First-principles data

| crystal | space group | system | theory | remark | result | expt. |
|---|---|---|---|---|---|---|
| CdMnTe₂ | P3m1, trigonal | P = 1.5 GPa | revPBE+U | - | largest spin moment on one atom 4.608 μB | - |
| MgCd2Zn3O6 | Cm | +2.4% biaxial strain in the (100) plane | mBJ | - | mean electron mass 0.34 electron masses | - |
| ordered Ge₀.₇₅Si₀.₂₅ | P3m1, trigonal | - | rSCAN | - | volume 22 Å³ per atom | - |
| ordered Hf₀.₂₅Zr₀.₅Ti₀.₂₅N | Pmm2, orthorhombic | under biaxial strain of +2% in the (001) plane | LDA (VWN) | - | density of states within about 0.2 eV of the Fermi level 0.318 states/eV per atom | - |
| PtMg2 | Fm-3m | on the lattice of PtIn2 | GGA-PBEsol | - | density of states within about 0.2 eV of the Fermi level 0.303 states/eV per atom; mean Fermi velocity 9.758 10⁵ m/s | - |
| ordered Sc₀.₈In₀.₂N | R-3m, rhombohedral | - | r²SCAN | - | energy of formation -1.7 eV per atom | - |
| AuAsP₂Se₇ | C2, monoclinic | - | SevenNet-l3i5+D3(BJ) (machine-learned potential) | without LO-TO splitting | top optical phonon 429 cm⁻¹ | - |
| Ni3Zn3GaBi | Amm2 | - | PET-OMat-S (machine-learned potential) | - | energy of formation 0.0 eV per atom | - |
| Sr₃NbRu₂O₉ | Cmmm, orthorhombic | under biaxial strain of +1% in the (001) plane | revPBE | - | net moment 0.2 μB per atom | - |
| ordered Mg₀.₇₅Zn₀.₂₅O | Cmmm, orthorhombic | - | HSE06 | - | computed band gap 5.2 eV | - |
| PdCo | R-3m | -1.5% biaxial strain in the (0001) plane | GGA-PBEsol | not the ground state | density of states within about 0.4 eV of the Fermi level 1.531 states/eV per atom; largest spin moment on one atom 1.812 μB; energy relative to the unstrained cell 7.684 meV/atom; mean in-plane stress, positive in tension -6.563 GPa | unstrained Co0.5Pd0.5 (alloy, Fm-3m): ordered moment 1.97 μB (for Co, magnetic diffuse neutron scattering) |
| ordered Cd₀.₅Hg₀.₅Se₀.₅Te₀.₅ | P3m1, trigonal | -1.5% [0001] uniaxial strain | r²SCAN | - | energy relative to the unstrained cell 1.333 meV/atom; uniaxial stress, positive in tension -0.830 GPa | - |